Calculated properties

When In5GaN6 (indium gallium nitride) (space group #156) is calculated with DFT (r2SCAN), the cell length a is 3.491 angstrom, the c is 16.99 angstrom, the D_calc is 6.741 g/cm^3, the average nearest-neighbor distance is 2.105 angstrom, the d_min(In–first shell) is 2.139 angstrom and the longest In bond length in the first coordination shell is 2.187 angstrom. We ran DFT (PBEsol) on a two-dimensional crystal of NaNbCl6 (sodium niobium chloride) and found that its cell length a is 6.489 angstrom, its unit cell dimension b is 6.856 angstrom, its average nearest-neighbor distance is 2.406 angstrom and its distance between the outermost atomic planes is 9.280 angstrom. Experiment gives unstrained MgTe (wurtzite, P63mc) a density of 3.85 g/cm³. When rock-salt MgTe (+1% axial strain in the [111] direction) is calculated with PBE+D3(BJ), the cell length a is 5.884 angstrom, the D_calc is 4.954 g/cm^3, the average nearest-neighbor distance is 2.942 angstrom, the d_min(Te–first shell) is 2.942 angstrom, the longest Te bond length in the first coordination shell is 2.942 angstrom and the mean transverse strain ε_trans is -0.241 %. When ordered Mg0.75Zn0.25O (space group #166) is calculated with DFT (PBEsol), the cell length a is 2.993 angstrom, the c is 29.24 angstrom, the D_calc is 4.442 g/cm^3, the average nearest-neighbor distance is 2.107 angstrom, the d_min(Zn–first shell) is 2.136 angstrom and the longest Zn bond length in the first coordination shell is 2.136 angstrom. Measurements on unstrained SrRuO3 (orthorhombic, Pnma) find a density of 6.484 g/cm³. We ran DFT (r2SCAN) on SrRuO3 (strontium ruthenium oxide) (space group #140) ((110) biaxial strain, ε = +1%) and found that its cell length a is 5.536 angstrom, its c is 8.067 angstrom, its D_calc is 6.360 g/cm^3, its average nearest-neighbor distance is 2.109 angstrom, its d_min(Ru–first shell) is 1.974 angstrom and its longest Ru bond length in the first coordination shell is 2.017 angstrom. When InGa2Al3N6 (indium gallium aluminum nitride) (space group #156) (-1% axial strain in the [0001] direction) is calculated with DFT (PBEsol), the cell length a is 3.206 angstrom, the c is 15.50 angstrom, the D_calc is 5.048 g/cm^3, the average nearest-neighbor distance is 1.920 angstrom, the d_min(N–first shell) is 1.866 angstrom and the longest N bond length in the first coordination shell is 2.165 angstrom. As measured, YCrO3 (Pnma) has a density of 5780 kg/m³. When YCrO3 (yttrium chromium oxide) (space group #167) is calculated with DFT (PBE), the cell length a is 5.470 angstrom, the c is 12.83 angstrom, the D_calc is 5.662 g/cm^3 and the average nearest-neighbor distance is 2.024 angstrom. Experimentally, unstrained C (graphite α, hexagonal, P63/mmc) has a = 2.461, c = 6.707 Å (293 K). Experimentally, unstrained C (lonsdaleite (hexagonal diamond), P63/mmc) has a density of 3.51 g/cm³ (calculated density). When graphite (C) (space group #194) ((0001) biaxial strain, ε = -1%) is calculated with rev-vdW-DF2, the cell length a is 2.444 angstrom, the c is 6.609 angstrom, the D_calc is 2.334 g/cm^3, the average nearest-neighbor distance is 1.411 angstrom, the d_min(C–first shell) is 1.411 angstrom and the longest C bond length in the first coordination shell is 1.411 angstrom. We ran DFT (r2SCAN) on Ti3V2N5 (space group R-3m) (at 15 GPa) and found that its cell length a is 2.921 angstrom, its c is 35.60 angstrom, its D_calc is 5.974 g/cm^3, its average nearest-neighbor distance is 2.056 angstrom, its d_min(N–first shell) is 2.045 angstrom and its longest N bond length in the first coordination shell is 2.087 angstrom. We ran DFT (PBEsol) on intermetallic Fe6PdNi (space group #123) ((001) biaxial strain, ε = -3%) and found that its cell length a is 3.773 angstrom, its c is 6.580 angstrom, its D_calc is 8.869 g/cm^3, its average nearest-neighbor distance is 2.473 angstrom, its d_min(Pd–first shell) is 2.566 angstrom and its longest Pd bond length in the first coordination shell is 3.290 angstrom. We ran DFT (PBEsol) on PbSn4SeTe4 (space group #139) and found that its cell length a is 4.419 angstrom, its c is 31.28 angstrom, its D_calc is 6.913 g/cm^3, its average nearest-neighbor distance is 3.085 angstrom, its d_min(Se–first shell) is 2.985 angstrom and its longest Se bond length in the first coordination shell is 3.125 angstrom. When MgMn3Ge2O8 (space group #12) is calculated with PBE+U, the cell length a is 10.69 angstrom, the unit cell dimension b is 6.234 angstrom, the c is 5.216 angstrom and the β (conventional cell) is 90.20 °. When Cd2MnS3 (cadmium manganese sulfide) (space group #44) (+0.75% axial strain in the [010] direction) is calculated with DFT (PBEsol), the cell length a is 4.052 angstrom, the unit cell dimension b is 12.19 angstrom, the c is 5.664 angstrom, the D_calc is 4.464 g/cm^3, the average nearest-neighbor distance is 2.426 angstrom and the d_min(S–first shell) is 2.372 angstrom. When La2PbTiO6 (lanthanum lead titanium oxide) (space group #148) ((0001) biaxial strain, ε = +3.6%) is calculated with DFT (PBE), the cell length a is 6.350 angstrom, the c is 13.99 angstrom, the D_calc is 6.412 g/cm^3, the average nearest-neighbor distance is 2.169 angstrom, the d_min(Pb–first shell) is 2.622 angstrom and the longest Pb bond length in the first coordination shell is 2.622 angstrom. When BaTaO3 (barium tantalum oxide) (space group #221) is calculated with DFT (PBE), the cell length a is 4.117 angstrom, the D_calc is 8.714 g/cm^3 and the average nearest-neighbor distance is 2.229 angstrom. We ran PBE+U on LiEuErSe3 (space group C2/m) and found that its cell length a is 17.62 angstrom, its unit cell dimension b is 4.105 angstrom, its c is 8.638 angstrom and its β (conventional cell) is 104.2 °. When Sn2SSe3 (space group Pm) is calculated with PBE+D3(BJ), the cell length a is 5.952 angstrom, the unit cell dimension b is 3.794 angstrom, the c is 6.562 angstrom, the D_calc is 5.675 g/cm^3, the average nearest-neighbor distance is 2.663 angstrom and the β (conventional cell) is 90.02 °. In experiments on RuAl (Pm-3m), a = 2.992 Å (diffraction) and the density is 7.95 g/cm³ (B2). When B2 RuAl (space group Pm-3m) is calculated with DFT (PBE), the cell length a is 3.003 angstrom, the D_calc is 7.853 g/cm^3, the average nearest-neighbor distance is 2.601 angstrom, the d_min(Ru–first shell) is 2.601 angstrom and the longest Ru bond length in the first coordination shell is 2.601 angstrom. We ran DFT (PBE) on TiSiC2 (space group P63mc) (+3% biaxial strain in the (0001) plane) and found that its cell length a is 3.334 angstrom, its c is 10.11 angstrom, its D_calc is 3.414 g/cm^3, its average nearest-neighbor distance is 1.937 angstrom, its d_min(Ti–first shell) is 2.002 angstrom and its longest Ti bond length in the first coordination shell is 2.124 angstrom. We ran DFT (r2SCAN) on Ga5PSb4 (space group P4/mmm) (at 4.5 GPa) and found that its cell length a is 3.520 angstrom, its D_calc is 7.117 g/cm^3, its average nearest-neighbor distance is 2.905 angstrom, its d_min(Sb–first shell) is 3.007 angstrom, its longest Sb bond length in the first coordination shell is 3.520 angstrom and its relative change in volume ΔV/V0 is -6.897 %. When HfAsI (space group #156) ((0001) biaxial strain, ε = -2%) is calculated with PBE+D3(BJ), the cell length a is 3.778 angstrom, the c is 6.402 angstrom, the D_calc is 7.982 g/cm^3, the average nearest-neighbor distance is 2.721 angstrom, the d_min(As–first shell) is 2.585 angstrom and the longest As bond length in the first coordination shell is 2.585 angstrom. We ran DFT (PBE) on BeY3PS4 (space group #215) and found that its cell length a is 5.872 angstrom, its D_calc is 3.567 g/cm^3, its average nearest-neighbor distance is 2.384 angstrom, its d_min(S–first shell) is 2.058 angstrom and its longest S bond length in the first coordination shell is 2.058 angstrom. In experiments on IrO2 (P42/mnm), a = 4.49, c = 3.14 Å (rutile) and the density is 11.7 g/cm³. When rutile IrO2 is calculated with DFT (r2SCAN), the cell length a is 4.487 angstrom, the c is 3.162 angstrom, the D_calc is 11.70 g/cm^3, the average nearest-neighbor distance is 1.958 angstrom and the shortest interatomic distance involving Ir is 1.958 angstrom. When W3MoS2Se6 (space group #156) (-3% axial strain in the [1-100] direction) is calculated with PBE+D3(BJ), the cell length a is 3.180 angstrom, the c is 25.32 angstrom, the D_calc is 8.722 g/cm^3, the average nearest-neighbor distance is 2.471 angstrom, the d_min(W–first shell) is 2.396 angstrom and the longest W bond length in the first coordination shell is 2.539 angstrom.